{"formula": "CoPtNiSi3", "sg": "No. 160", "xc": "r2SCAN meta-GGA", "lattice constant a [Å]": 3.720, "lattice constant c [Å]": 20.24, "density [g/cm³]": 8.152, "mean distance to the nearest neighbour [Å]": 2.307, "mean distance from Pt to its 10 nearest neighbours [Å]": 2.632}
{"formula": "TiN", "sg": "No. 189", "xc": "vdW-DF3-opt2", "calculated band gap [eV]": 0.00, "experimental value": "TiN (rock-salt (B1), Fm-3m): band gap 0 eV (a metal, no gap)"}
{"formula": "PdAl2", "sg": "No. 225", "xc": "MACE-MPA-0 (machine-learned potential)", "formation energy [eV/atom]": -0.62}
{"formula": "ordered Sr3Sn0.5Si0.5O", "sg": "No. 123", "case": "2 + 2 superlattice", "xc": "r²SCAN+rVV10", "formation energy [eV/atom]": -1.62}
{"formula": "Ti3Nb3Si2", "sg": "Pmm2", "case": "1 + 1 superlattice", "xc": "MS-PBEl", "volume [Å³/atom]": 16.2}
{"formula": "B2AsP", "sg": "No. 115", "case": "1 + 1 superlattice", "xc": "HSE06 hybrid DFT", "median energy of the optical transitions [eV]": 6.990, "hole mass (harmonic mean over directions) [m_e]": 0.254}
{"formula": "BaAgSb", "sg": "No. 194", "xc": "r2SCAN meta-GGA", "formation energy [eV/atom]": -0.93}
{"formula": "orthorhombic Cu2GeSe3", "xc": "PET-OMAD-S (machine-learned potential)", "formation energy [eV/atom]": -0.23, "experimental value": "formation enthalpy -173.9 kJ/mol, or -0.3004 eV/atom (298 K, EMF)"}
{"formula": "NaTiS2", "sg": "No. 164", "xc": "r2SCAN meta-GGA", "volume [Å³/atom]": 18.1, "experimental value": "NaTiS2 (R-3m): volume 17.87 Å³/atom (diffraction)"}
{"formula": "Mg2YLuAu4Zn4", "sg": "No. 13", "case": "2 + 2 superlattice", "xc": "vdW-DF-cx", "density of states within about 0.4 eV of the Fermi level [states/eV per atom]": 0.438}
{"formula": "Hf4CuZnGa2", "sg": "No. 166", "xc": "DFT-LDA", "remark": "doubtful: it includes the strain energy of another functional's geometry", "formation energy [eV/atom]": -0.29}
{"formula": "HfFeIr2Co2AlGa", "sg": "Pm", "case": "2 + 2 superlattice", "xc": "HSE06 hybrid DFT", "magnetic moment [μB/atom]": 0.75}